Computed values

## BaZnOS in Cmcm, on the r2SCAN structure
evGW0 results
computed band gap: 4.20 eV
observed: band gap 3.9 eV (powder, diffuse reflectance)

## C15 GdFe2 in Fd-3m, cubic
r2SCANh results
lattice constant a: 7.485 Å
observed: a = 7.393 Å (powder, energy-dispersive XRD at zero pressure)

## NaCl-type cerium(III) nitride
r2SCAN+D3 results
net moment: 0.34 μB per atom

## beryllium orthosilicate in R-3, rhombohedral
BEEF-vdW results
bulk modulus: 172 GPa
observed: bulk modulus 201 GPa (phenakite, high-pressure diffraction)